Au2 La1 P2 Sr1 in P-3m1 was studied in HSE06, where its volume equals 22.8 Å³/atom.
Ge1 Si3 Ta1 W1 in P4mm was studied in PBEsol, where its volume equals 14.2 Å³/atom.
Ag5 Pt1 in Cmmm was studied in HSE06, where its volume equals 17.1 Å³/atom.
BaPtAs2 in Cmcm was studied in r2SCAN, where its volume equals 23.5 Å³/atom.
Within PBEsol, YAlO3 in Pnma (-2.4% biaxial strain in the (001) plane) is found to have a volume of 9.8 Å³/atom. Experimentally, unstrained YAlO3 (P63/mmc) has a volume of 12.34 Å³/atom (diffraction).
Within PET-OMat-S (machine-learned potential), Cu1 Nb1 Ti1 in P4/nmm is found to have a volume of 15.7 Å³/atom.
Within r2SCAN, In1 Pt2 Y1 in Fm-3m is found to have a volume of 19.4 Å³/atom.
Hg2 Mg2 S3 Te1 in Cmmm was studied in PBEsol+D3(BJ), where its volume equals 20.4 Å³/atom.
Within HSE06, Hg2 S1 Se3 Zn2 in P3m1 is found to have a volume of 25.4 Å³/atom.
Within SCAN+rVV10, Hf1 Mo2 Te8 W1 in C2 is found to have a volume of 26.5 Å³/atom.
Mg4 Se5 Zn1 in R3m was studied in LDA, where its volume equals 25.0 Å³/atom.
BeCd2S3 in P-3m1 was studied in BEEF-vdW, where its volume equals 18.2 Å³/atom.
Within PBEsol, Cu1 Si1 Sn2 Sr1 in I4mm is found to have a volume of 22.4 Å³/atom.
Within rVV10, C1 F2 In2 in P-3m1 is found to have a volume of 13.8 Å³/atom.
ZnSnSe in P3m1 was studied in MS-PBEl, where its volume equals 22.4 Å³/atom.
Within HISS, Bi1 Br6 Cs1 In2 in R3 is found to have a volume of 42.7 Å³/atom.
C2 K1 N2 Na1 in Pmc21 was studied in MACE-MPA-0 (machine-learned potential) (remark: doubtful: it relaxed to a cell whose proportions differ from the given one's by over 8%), where its volume equals 30.2 Å³/atom.
Within CHGNet 0.3.0 (machine-learned potential), Cl2 Li1 Tl1 in Cmcm (+3% biaxial strain in the (010) plane) is found to have a volume of 27.4 Å³/atom.
Within r2SCAN, ZrCdGa2 in P4/mmm is found to have a volume of 18.2 Å³/atom.
CdZr3N in Pmmm was studied in GAM, where its volume equals 19.1 Å³/atom.
Within EAM (force field), Ag3 Au5 in Amm2 is found to have a volume of 16.9 Å³/atom.
Within r²SCANh, TlPbGaBr6 in P3 is found to have a volume of 32.5 Å³/atom.
tungsten(VI) oxide in Pm-3m (+2.4% biaxial strain in the (111) plane) was studied in r2SCAN, where its volume equals 13.9 Å³/atom. Measurements on unstrained WO3 (P21/c) find a volume of 13.22 Å³/atom (diffraction).
PbSi3CGe3 in Pmm2 was studied in PBEsol, where its volume equals 20.2 Å³/atom.